Computed values

KRbSn<sub>2</sub>O<sub>3</sub> (potassium rubidium tin oxide) in R-3m by HSEsol → calculated bandgap energy 1.88 eV
HfTa<sub>3</sub>C<sub>4</sub> (hafnium tantalum carbide) in Pm-3m, at 7.5 GPa by RPBE → calculated bandgap energy 0.00 eV
cubic perovskite RbMnF<sub>3</sub>, +2.4% biaxial strain in the (001) plane by r2SCAN meta-GGA → calculated bandgap energy 3.64 eV
AlBN2 in Pmc21 by HSE06@PBE → calculated bandgap energy 5.47 eV
ordered AlSe<sub>0.75</sub>S<sub>0.25</sub> in P3m1 by GW (G0W0@PBEsol) → calculated bandgap energy 2.06 eV
Mg2GeSiN4 in Pc, +1% uniaxial strain along [100] by PBEsol+D3(BJ) → calculated bandgap energy 3.51 eV
Li<sub>5</sub>SbO<sub>5</sub> in C2/m, +3% uniaxial strain along [001] by HSE06@PBE → calculated bandgap energy 4.73 eV
NbMo3S8 in P-6m2 by WC → calculated bandgap energy 0.00 eV
Pb2SSe in R-3m, +1.5% biaxial strain in the (0001) plane by DFT (PBE) → calculated bandgap energy 0.34 eV [expt.: unstrained PbS0.5Se0.5 (alloy, Fm-3m): band gap = 0.33 eV (300 K)]
hexagonal Pd<sub>2</sub>Si, -2% biaxial strain in the (0001) plane by DFT (PBEsol) → calculated bandgap energy 0.00 eV [expt.: unstrained Pd2Si (P-62m): band gap = 0 eV (a metal, no gap)]
Hf<sub>3</sub>NbN<sub>4</sub> (hafnium niobium nitride) in C2/m, -1.2% biaxial strain in the (010) plane by DFT (PBE) → calculated bandgap energy 0.00 eV
SnSi3 in P21/m, on the lattice of GeSi3 by DFT (PBE) → calculated bandgap energy 0.00 eV
ordered MgSe<sub>0.75</sub>Te<sub>0.25</sub> in P3m1 by HSE06@PBE → calculated bandgap energy 2.47 eV
Rb<sub>2</sub>CdHfSe<sub>4</sub> (rubidium cadmium hafnium selenide) in P-6m2, -0.75% biaxial strain in the (0001) plane by SCAN → calculated bandgap energy 0.00 eV
Sc<sub>4</sub>YAl<sub>2</sub>N<sub>7</sub> (scandium yttrium aluminum nitride) in R3m, at 16 GPa by optB88-vdW (remark: doubtful: so small a gap may close between the k-points) → calculated bandgap energy 0.02 eV
In<sub>2</sub>Al<sub>2</sub>P<sub>3</sub>As in Pm by GW (G0W0@PBE) → calculated bandgap energy 1.57 eV